Calculations on cubic In₂IrLi in Fm3̄m, No. 225 with BLYP yield a density of states within about 0.2 eV of the Fermi level of 0.449 states/eV per atom and a mean Fermi velocity of 7.742 10⁵ m/s.
Calculations on trigonal Ag₂CuSn in P3m1, No. 156 with PBEsol yield a formation energy of 0.16 eV/atom.
With PBEsol, we obtain for orthorhombic tantala in Pmmn, No. 59 (+0.75% (001) biaxial strain) a lowest optical phonon at the zone centre (negative if imaginary) of 11.32 cm⁻¹.
Calculations on orthorhombic cobalt(II) sulfate in Cmcm, No. 63 (-2.4% (100) biaxial strain) with PBE yield a volume of 11.2 Å³/atom. Measurements on unstrained CoSO4 (Pnma) find a volume of 11.45 Å³/atom (diffraction).
Calculations on C14 TiZn2 in P63/mmc with PBEsol yield a volume of 14.4 Å³/atom. Experiment gives it a volume of 15.19 Å³/atom (diffraction).
Calculations on K2Na3Cl5 in I4/mmm with PBEsol yield a formation energy of -1.88 eV/atom.
With MACE-MPA-0 (machine-learned potential), we obtain for Sc5GaN6 in C2/m (remark: without LO-TO splitting) a highest zone-center phonon of 629 cm-1.
Calculations on orthorhombic lutetium tantalate in Pmn2₁, No. 31 with PBE yield a calculated smallest direct gap of 4.621 eV.